Computed values

Calculations on ZnCd2Hg2Se2Te3 (Cm, #8) with PET-OMAD-S (machine-learned potential) yield a volume of 30.6 Å3/atom. With r2SCAN+D3(BJ), we obtain for SiS (Imma, #74) a volume of 23.6 Å3/atom. With PET-OMat-S (machine-learned potential), we obtain for ZrTiCo2Ge2 (Cm) a volume of 15.0 Å3/atom. Calculations on Pt3Pd7 (C2/m, #12) with EAM (force field) yield a volume of 14.6 Å3/atom. With r2SCAN, we obtain for PtPdTe2Se2 (Pc, #7) a volume of 22.3 Å3/atom. Calculations on AlB2-type ScB2 with r2SCAN yield a volume of 10.1 Å3/atom. Experimentally, ScB2 (P6/mmm) has a volume of 10.08 Å³/atom (diffraction). Calculations on SnCd3Se4 (I-42m, #121) with PET-MAD-S 1.6 (machine-learned potential) yield a volume of 31.1 Å3/atom. With PBEsol, we obtain for Ca2Ag2SeTeF2 (P4mm, #99) a volume of 18.9 Å3/atom. Calculations on SnSbO2Cl (Cmcm, #63) with PBEsol yield a volume of 17.5 Å3/atom. Calculations on LaCrCl6 (Fm-3m, #225) with PBEsol+U yield a volume of 32.4 Å3/atom. Calculations on Y2Ir3Rh (R-3m, #166) with r2SCAN yield a volume of 17.8 Å3/atom. Calculations on double perovskite Ba2CdTeO6 with HSE06 yield a volume of 14.6 Å3/atom.